Computed values

Formula	Space group	Case	Functional	Remark	Result	experimental value
HgZnS2	P3m1	-	Stillinger-Weber (force field)	-	lowest q = 0 optical phonon frequency ν_opt (minus sign if imaginary) 74.46 cm⁻¹	-
HfZrMo4	F-43m	neutral Mo vacancy, 24-atom cell	revPBE	-	electronic density of states near the Fermi level (within about 0.4 eV) 0.808 states/eV per atom	-
tin monosulfide (SnS)	Pnma	(010) face, 6.0 Å slab	rVV10	doubtful: it includes the strain energy of another functional's geometry	specific surface energy 0.58 J/m²	-
TaW2MoN4	P3m1	-	DFT (PBE)	-	electronic density of states near the Fermi level (within about 0.4 eV) 0.659 states/eV per atom	-
Zn3S2Se	Cc	(010) face, 11.4 Å slab	DFT-LDA	-	average nearest-neighbor distance 2.276 angstrom; slab thickness d between the centres of the outermost atoms 9.906 angstrom; minimum interatomic distance 2.218 angstrom	-
Pb3ZrSn2O9	Cm	-	DFT (PBEsol)	-	atomic volume 14.0 Å3/atom	-
HfTiC	R3m	(11-20) face, 4.7 Å slab	DFT (PBEsol)	-	electronic density of states near the Fermi level (within about 0.2 eV) 1.068 states/eV per atom	-
CuIr3	Pm-3m	-	DFT (PBEsol)	-	incompressibility 322 GPa	-
K5NaMnCl8	Immm	-	DFT (PBEsol)	-	D_calc 2.076 g cm⁻³; average nearest-neighbor distance 2.787 angstrom; unit cell dimension a 8.420 angstrom; b 8.743 angstrom; unit-cell parameter c 12.11 angstrom; average distance from Na to its 6 nearest neighbors 2.946 angstrom	-
indium phosphide (InP)	-	(110) film, ca. 8 Å thick	DFT (r2SCAN)	-	EA 3.85 eV	-
Sc3B2Al3N8	Pm	-	DFT-LDA	-	electron band mass 0.52 m_e	-
zinc aluminum selenide (ZnAl2Se4)	Fd-3m	-	DFT (PBEsol)	-	atomic volume 21.0 Å3/atom	ZnAl2Se4 (I-4): volume = 23.58 Å³/atom (diffraction)
tungsten disulfide (WS2)	-	Te-for-S substitution (Te_{S}) in a sheet, 1 in every 24 substituted	PW91	-	calculated widest gap in the density of states around E_F 1.893 eV; calculated energy of the lowest unoccupied state relative to the highest occupied state 1.893 eV	-
WGeSi	I4mm	(100) surface, 11.4 Å film	optB86b-vdW	doubtful: it includes the strain energy of another functional's geometry	specific surface energy 2.56 J/m²	-
NiSi	-	(001) film, about 9 Å thick, with Ru for the outermost Ni	DFT (PBEsol)	-	electronic density of states near the Fermi level (within about 0.2 eV) 0.453 states/eV per atom	-
YRu3AlSi	P-6m2	Sc substituting for Y, 1 in 6	DFT (PBEsol)	-	electronic density of states near the Fermi level (within about 0.4 eV) 0.925 states/eV per atom	-